Calculated properties

According to DFT (r2SCAN), La3Cu2Zn7 (space group R-3m, #166) has a cell volume per atom of 18.9 Å³/atom.
According to DFT (r2SCAN), Mo2Rh9Cu (space group P4/mmm) has a cell volume per atom of 13.8 Å³/atom.
At the r²SCAN+rVV10 level, MnTa2S6 (space group P-1, #2) shows a cell volume per atom of 21.2 Å³/atom.
At the DFT (r2SCAN) level, Ir2CuGa (space group Fm-3m, #225) shows a cell volume per atom of 13.3 Å³/atom.
At the DFT (r2SCAN) level, PON (space group Cc, #9) shows a cell volume per atom of 12.6 Å³/atom.
According to r²SCAN+rVV10, ZrS2Br12 (space group R-3m) has a cell volume per atom of 37.0 Å³/atom.
According to r²SCAN+U+rVV10, C4H12Mo5N2O16 (space group C2/c, #15) has a cell volume per atom of 10.6 Å³/atom. When it is measured, the volume is 10.93 Å³/atom (293 K, diffraction).
According to r²SCAN+U+rVV10, MnIBr (space group P2_1/c, #14) has a cell volume per atom of 30.9 Å³/atom.
According to DFT (r2SCAN), Eu2GeO4(CO3) (space group P-1) has a cell volume per atom of 12.6 Å³/atom.
According to DFT (r2SCAN), Na2ZnS2 (space group P21/c) has a cell volume per atom of 21.1 Å³/atom.
At the r²SCAN+rVV10 level, NaBa4Sb3O (space group I4/mcm, #140) shows a cell volume per atom of 34.6 Å³/atom.
At the DFT (r2SCAN) level, NaPdIO6 (space group P312) shows a cell volume per atom of 13.0 Å³/atom.
At the DFT (r2SCAN) level, Zr3AlC (space group Pm-3m, #221) shows a cell volume per atom of 18.4 Å³/atom.
At the r²SCAN+U+rVV10 level, Rb2GaTiCl6 (space group C2/m, #12) shows a cell volume per atom of 28.1 Å³/atom.
At the DFT (r2SCAN) level, La5Ni2Ge (space group I4/mcm, #140) shows a cell volume per atom of 26.6 Å³/atom.
According to DFT (r2SCAN), ZrPd8Al2 (space group Immm, #71) has a cell volume per atom of 15.5 Å³/atom.